First-principles data

OFR2 predicts that Fe$_4$Co$_8$In$_3$Ga (No. 221) has a calculated energy gap of 0.00 eV.
HSE12s predicts that a film, in (010) orientation, of MnPdTe$_4$ (~8 Å slab cut parallel to {11-20} of the hexagonal parent structure, with Fe occupying the outermost Mn sites) has a calculated energy gap of 0.00 eV.
HSE06 gives LaNiCuSi$_2$ (No. 119) a calculated energy gap of 0.00 eV.
PBE0 gives Sc$_3$Ag$_3$Te$_2$Se$_4$ (No. 12) a calculated energy gap of 1.92 eV.
SG4 gives the (100) surface of TaPt2Ni (Pmmn) (8.8 Å film) a calculated energy gap of 0.00 eV.
r2SCAN gives the (0 0 1) NbPtGe surface (No. 62) (11.2 Å thick) a calculated energy gap of 0.00 eV. In experiments on bulk NbPtGe (Pnma), the band gap is 0 eV (metallic, no gap).
PBEsol predicts that the (0 1 0) ordered CdS$_{0.25}$Se$_{0.75}$ surface (No. 12) (7.9 Å thick) (remark: doubtful: the gap is so narrow that the bands may be crossed or inverted) has a calculated energy gap of 0.08 eV.
HISS predicts that Sc$_4$ZrN$_4$ (No. 87) has a calculated energy gap of 0.00 eV.
HSE06 gives BaSr$_3$Pd$_4$Te$_4$ (No. 5) a calculated energy gap of 0.77 eV.
HSE06 gives the (1 0 0) NaMg$_2$InSe$_4$ surface (No. 121) (15.6 Å thick) a calculated energy gap of 2.04 eV.
PBEsol predicts that the (1 0 1) Hf$_2$AgZn$_2$ surface (No. 127) (10.2 Å thick) has a calculated energy gap of 0.00 eV.
HSE06 gives a (100) film of NbPt6Ni2 (about 11 Å thick (on the ordered crystal's own axes), with Au for the outermost Pt) a calculated energy gap of 0.00 eV.
HSE06 gives Rh2ZnB (Cmcm) a calculated energy gap of 0.00 eV.
PBEsol predicts that a (110) film of LaAlGe (about 8 Å thick) has a calculated energy gap of 0.00 eV.
HSE06 predicts that the (100) surface of Ni6SbTe2 (I4mm) (7.5 Å film) has a calculated energy gap of 0.00 eV.
HSE06 predicts that MgCu$_3$Ga$_2$ (No. 194) has a calculated energy gap of 0.00 eV.
HSE06 predicts that the (0 0 1) CaGaAl$_2$ surface (No. 62) (16.9 Å thick) has a calculated energy gap of 0.00 eV.
HSEsol predicts that the (1 0 0) Pt$_2$Sn surface (No. 139) (5.9 Å thick) has a calculated energy gap of 0.00 eV.
HSE06 gives CsRb3Pd2Se4 (Cm) a calculated energy gap of 1.79 eV.
HSE06 gives a film, in (100) orientation, of Zr$_2$Sn (approx. thickness 8 Å, Pb instead of the outermost Sn) a calculated energy gap of 0.00 eV.
HSE06 gives PdAuAgSn$_2$ (No. 156) a calculated energy gap of 0.00 eV.
TM predicts that the (100) surface of NiAgIn2 (Imm2) (8.8 Å film) has a calculated energy gap of 0.00 eV.
vdW-DF2 gives the (1 1 0) Sc$_5$Co$_4$Pd surface (No. 123) (6.5 Å thick) a calculated energy gap of 0.00 eV.
PBEsol predicts that the (0 0 1) SrIrIn$_2$Ga$_2$ surface (No. 51) (7.3 Å thick) has a calculated energy gap of 0.00 eV.